DFT results

| Crystal | Symmetry | Functional | Remark | Formation energy [eV per atom] | measured |
|---|---|---|---|---|---|
| SnTa2Te6 | C2/m | rSCAN | doubtful: it includes the strain energy of another functional's geometry | -0.33 | - |
| SnZr3O8 | I-42m | mBEEF | - | -3.22 | - |
| Bi2InPd6 | P-62m | DFT (PBEsol) | - | -0.32 | - |
| C7NH3Se | P1 | r2SCAN+D3(BJ) | - | 0.07 | - |
| BaSrSnTe3 | C2 | SOGGA | doubtful: it includes the strain energy of another functional's geometry | -1.17 | - |
| Li6Ba4TaNbN8 | C2 | DFT (r2SCAN) | - | -1.06 | - |
| Zr5Al3 | I4/mcm | MS-PBEl | doubtful: it includes the strain energy of another functional's geometry | -0.38 | formation enthalpy -384 kJ/mol (Knudsen effusion) |
| AlAu3Pd3Ni | C2/c | PET-OMat-S (machine-learned potential) | - | -0.29 | - |